Simulation summary

crystal & symmetry & case & method & remark & result & experiment \\
\hline
VCoPd3Ni3 & P-4m2 & - & PBEsol & - & lattice parameter a 3.679 Å; unit cell dimension c 7.313 Å; mass per unit volume 10.16 g/cm³; average nearest-neighbour interatomic distance 2.559 Å; average nearest-neighbor distance around Co (CN = 12) 2.565 Å & - \\
PtAuSn$_{4}$ & R$\bar{3}$m, #166 & Ga incorporated on the Sn sublattice (10-fold site), site fraction 1/16 & PBE & - & lattice parameter a 4.679 Å; unit cell dimension c 23.14 Å; doped-site bond distance d$_{avg}$, averaged over the 10 nearest neighbours 3.059 Å; relative change in volume per atom -1.453 % & - \\
hexagonal Y$_{2}$O$_{3}$ & P$\bar{3}$m1, #164 & N incorporated on the O sublattice (6-fold site), N doping level: 11.1% & r2SCAN & - & lattice parameter a 3.674 Å; unit cell dimension c 5.855 Å; doped-site bond distance d$_{avg}$, averaged over the 6 nearest neighbours 2.594 Å; relative change in volume per atom 1.073 % & - \\
orthorhombic MgGeN$_{2}$ & Pna2$_{1}$, #33 & - & LDA & - & lattice parameter a 5.460 Å; cell length b 6.565 Å; unit cell dimension c 5.135 Å; mass per unit volume 4.509 g/cm³; average nearest-neighbour interatomic distance 1.899 Å; average nearest-neighbor distance around Ge (CN = 4) 1.855 Å & a = 5.502, b = 6.625, c = 5.184 Å (293 K, powder XRD, on the paper's own axes), density = 4.41 g/cm³ (X-ray density, X-ray powder diffraction) \\
SnGe & P6$_{3}$mc, #186 & P incorporated on the Ge sublattice, site fraction 1/18 & r2SCAN & - & lattice parameter a 4.323 Å; unit cell dimension c 7.103 Å; doped-site bond distance d$_{avg}$, averaged over the 4 nearest neighbours 2.634 Å; relative change in volume per atom -0.096 % & - \\
PbCdSeTe & R3m, #160 & Au incorporated on the Cd sublattice, doped with 25% gold and biaxially strained by -0.5% in the (0001) plane & PBE & - & lattice parameter a 4.331 Å; unit cell dimension c 21.14 Å; doped-site bond distance d$_{avg}$, averaged over the 6 nearest neighbours 2.933 Å; relative change in volume per atom -1.515 % & - \\
TaN & P6$_{3}$/mmc, #194 & - & PBE & - & lattice parameter a 2.918 Å; unit cell dimension c 5.913 Å; mass per unit volume 14.84 g/cm³; average nearest-neighbour interatomic distance 2.242 Å; shortest interatomic distance 2.242 Å & a = 3.048, c = 4.918 Å (diffraction); TaN (phase not stated): density = 14.4 g/cm³ \\
B2 FeRh & - & Mn incorporated on the Fe sublattice, Mn doping level: 12.5% & PBE & - & lattice parameter a 3.019 Å; doped-site bond distance d$_{avg}$, averaged over the 8 nearest neighbours 2.630 Å; relative change in volume per atom 0.730 % & - \\
GeSi$_{2}$N$_{4}$ & Pm, #6 & Se incorporated on the N sublattice (site 4 of 8), site fraction 1/16 & PBEsol & - & lattice parameter a 8.067 Å; cell length b 3.018 Å; unit cell dimension c 7.883 Å; doped-site bond distance d$_{avg}$, averaged over the 3 nearest neighbours 2.282 Å; relative change in volume per atom 5.035 % & - \\
Ge$_{3}$Si$_{3}$N$_{8}$ & R$\bar{3}$m, #166 & Sb incorporated on the Si sublattice (4-fold site), site fraction 1/6 & PBE & - & lattice parameter a 5.797 Å; unit cell dimension c 14.19 Å; doped-site bond distance d$_{avg}$, averaged over the 4 nearest neighbours 2.018 Å; relative change in volume per atom 5.425 % & - \\
BaSr & Pm$\bar{3}$m, #221 & K incorporated on the Ba sublattice, site fraction 1/16 & PBE & - & lattice parameter a 4.909 Å; doped-site bond distance d$_{avg}$, averaged over the 8 nearest neighbours 4.256 Å; relative change in volume per atom 0.349 % & - \\
Th$_{3}$B$_{2}$C$_{3}$ & P2/m, #10 & S incorporated on the B sublattice, site fraction 1/8 & r2SCAN & - & lattice parameter a 3.751 Å; cell length b 3.805 Å; unit cell dimension c 9.249 Å; mean shortest interatomic distance from the doping site 1.749 Å; relative change in volume per atom 0.294 % & - \\
hcp Ti & - & Hf at a substitutional site, Hf doping level: 4.17% & PBEsol & - & lattice parameter a 2.910 Å; unit cell dimension c 4.593 Å; doped-site bond distance d$_{avg}$, averaged over the 12 nearest neighbours 2.914 Å; relative change in volume per atom 1.216 % & - \\
daubréelite (FeCr$_{2}$S$_{4}$) & - & - & PBE & - & lattice parameter a 9.895 Å & a = 10 Å (spinel) \\
WMoTe$_{4}$ & P$\bar{6}$m2, #187 & Sb incorporated on the Te sublattice (next to 3 W), site fraction 1/16 & rev-vdW-DF2 & - & lattice parameter a 3.532 Å; doped-site bond distance d$_{avg}$, averaged over the 3 nearest neighbours 2.776 Å; relative change in volume per atom -0.780 % & - \\
Os$_{2}$Si$_{3}$ & Pbcn, #60 & Ge incorporated on the Si sublattice (9-fold site), site fraction 1/24 & PBEsol & - & lattice parameter a 11.15 Å; cell length b 8.989 Å; unit cell dimension c 5.590 Å; doped-site bond distance d$_{avg}$, averaged over the 9 nearest neighbours 2.665 Å; relative change in volume per atom 0.379 % & - \\
Fe3O4 & Fd-3m & - & PBEsol & not the ground state & lattice parameter a 8.063 Å & a = 8.39 Å \\
Ga$_{4}$P$_{2}$AsSb & Amm2, #38 & Si incorporated on the As sublattice, site fraction 1/4 & r2SCAN & - & lattice parameter a 3.993 Å; cell length b 7.962 Å; unit cell dimension c 11.48 Å; doped-site bond distance d$_{avg}$, averaged over the 4 nearest neighbours 2.418 Å; relative change in volume per atom -0.337 % & - \\
Ni4Al3In & Im-3m & Sn substituting for In, 1 in 4 & r2SCAN & - & lattice parameter a 5.874 Å; doped-site bond distance d$_{avg}$, averaged over the 8 nearest neighbours 2.527 Å; relative change in volume per atom 0.006 % & - \\
HfZrC$_{2}$ & P4/mmm, #123 & - & PBEsol & - & lattice parameter a 3.280 Å; unit cell dimension c 4.638 Å & - \\
Zr2Mo2C3Si & P63mc & Al substituting for Si, 16.7% Al & r2SCAN & - & lattice parameter a 3.200 Å; unit cell dimension c 23.36 Å; doped-site bond distance d$_{avg}$, averaged over the 6 nearest neighbours 2.821 Å; relative change in volume per atom 0.526 % & - \\
Cr$_{3}$AlO$_{4}$Cl$_{4}$ & Amm2, #38 & - & rev-vdW-DF2 & - & lattice parameter a 3.813 Å; cell length b 6.353 Å; unit cell dimension c 15.43 Å; mass per unit volume 3.455 g/cm³; average nearest-neighbour interatomic distance 2.072 Å; average spacing between neighboring layers 7.713 Å & - \\
InGaAlAs3 & Imm2 & - & PBEsol & - & lattice parameter a 4.103 Å; cell length b 4.111 Å; unit cell dimension c 17.43 Å & - \\
ZnSiN2 & R3m & O substituting for N (next to 3 Si and 1 Zn), 1 in 14 & PBEsol & - & lattice parameter a 3.086 Å; unit cell dimension c 15.44 Å; doped-site bond distance d$_{avg}$, averaged over the 4 nearest neighbours 2.025 Å; relative change in volume per atom 1.746 % & - \\